DFT results

GeSiO4 (space group Cmmm), (010) surface, 9.2 Å film by GGA-PBEsol -> calculated min. direct gap 1.945 eV
GaS (space group R-3m), nanosheet, 2L by LDA -> calculated min. direct gap 1.737 eV; vs lab value: GaS (3-layer polytype, R-3m): band gap = 2.55 eV (film, room-temperature photoluminescence)